Calculated properties

Within DFT-PBEsol, nisbite (NiSb2) ((010) biaxial strain, ε = +0.8%) (remark: without LO-TO splitting) is found to have a highest zone-center phonon frequency of 242 cm-1. CuPt-ordered In0.5Ga0.5As ((0001) biaxial strain, ε = +4.5%) was studied in DFT-PBE (remark: without LO-TO splitting), where its highest zone-center phonon frequency equals 234 cm-1. Within GFN1-xTB (tight binding), PbSi2N4 (Imma) (remark: without LO-TO splitting) is found to have a highest zone-center phonon frequency of 721 cm-1. Within DFT-PBE, TlAlPAs (Pmn21) (remark: without LO-TO splitting) is found to have a highest zone-center phonon frequency of 391 cm-1. Y2Sc3BN6 (P3m1) was studied in SevenNet-l3i5 (machine-learned potential) (remark: without LO-TO splitting), where its highest zone-center phonon frequency equals 657 cm-1. Within revTPSS, β-NiZn (Pm-3m) (remark: doubtful; without LO-TO splitting) is found to have a highest zone-center phonon frequency of 273 cm-1. trigonal Al2W3Zr3C4 (P3m1) was studied in PET-OMat-S (machine-learned potential) (remark: without LO-TO splitting), where its highest zone-center phonon frequency equals 583 cm-1. Within GFN1-xTB (tight binding), rhombohedral Mo6SbSe8 (R-3) (remark: without LO-TO splitting) is found to have a highest zone-center phonon frequency of 289 cm-1. Within DFT (r2SCAN), hexagonal Mo2WC3 (P-6m2) (remark: without LO-TO splitting) is found to have a highest zone-center phonon frequency of 716 cm-1. Within PET-MAD-S 1.6 (machine-learned potential), cubic PbCu2Ag (F-43m) (remark: without LO-TO splitting) is found to have a highest zone-center phonon frequency of 134 cm-1. orthorhombic TaSi (Cmmm) was studied in DFT (LDA) (remark: without LO-TO splitting), where its highest zone-center phonon frequency equals 404 cm-1. B2 AlRu (Pm-3m) was studied in MACE-MPA-0 (machine-learned potential) (remark: without LO-TO splitting), where its highest zone-center phonon frequency equals 287 cm-1. 1T-TiSe2 was studied in rev-vdW-DF2 (remark: without LO-TO splitting), where its highest zone-center phonon frequency equals 298 cm-1. trigonal HfSiC2 (P3m1) was studied in PET-OMat-S (machine-learned potential) (remark: without LO-TO splitting), where its highest zone-center phonon frequency equals 822 cm-1. Experiment gives SiC (F-43m) a highest zone-centre phonon of 797.5 cm⁻¹ (3C (zinc blende), 292 K, FTIR reflectance). Within EDIP (force field), zinc blende SiC (remark: without LO-TO splitting) is found to have a highest zone-center phonon frequency of 1094 cm-1. Within DFT (r2SCAN), tetragonal ordered Hf0.5Ti0.5N (P4/mmm) (remark: without LO-TO splitting) is found to have a highest zone-center phonon frequency of 565 cm-1. Within PET-OMat-S (machine-learned potential), rhombohedral Ir3Ti2Li3B (R3m) (remark: without LO-TO splitting) is found to have a highest zone-center phonon frequency of 699 cm-1. Within DFT-PBE, rhombohedral ordered Sc0.5Ga0.5N (R-3m) ((10-10) in-plane biaxial strain of +1%, no out-of-plane cell relaxation) (remark: without LO-TO splitting) is found to have a highest zone-center phonon frequency of 603 cm-1. MnFePd2 (P4/mmm) was studied in DFT-PBE (remark: not the ground state; without LO-TO splitting), where its highest zone-center phonon frequency equals 232 cm-1. Within DFT-PBEsol, D019 GaTi3 (uniaxial strain ∥ [11-20]: -0.75%) (remark: without LO-TO splitting) is found to have a highest zone-center phonon frequency of 289 cm-1. Within PET-OMat-S (machine-learned potential), monoclinic Ga3InSc2N6 (Pm) (remark: without LO-TO splitting) is found to have a highest zone-center phonon frequency of 617 cm-1. Experimentally, unstrained AlP (F-43m) has a zone-centre TO phonon of 54.6 meV (300 K). Within DFT (LDA), zinc blende AlP (with the lattice vectors of GaP) (remark: without LO-TO splitting) is found to have a highest zone-center phonon frequency of 454 cm-1. As measured, unstrained GaAs (F-43m) has a highest zone-centre phonon of 269 cm⁻¹ (far-infrared ellipsometry). Within DFT (LDA), GaAs ((001) biaxial strain, ε = +1%) (remark: without LO-TO splitting) is found to have a highest zone-center phonon frequency of 269 cm-1. Within MACE-MPA-0 (machine-learned potential), trigonal Nb2C (P-3m1) ((0001) biaxial strain, ε = +2.4%) (remark: without LO-TO splitting) is found to have a highest zone-center phonon frequency of 520 cm-1.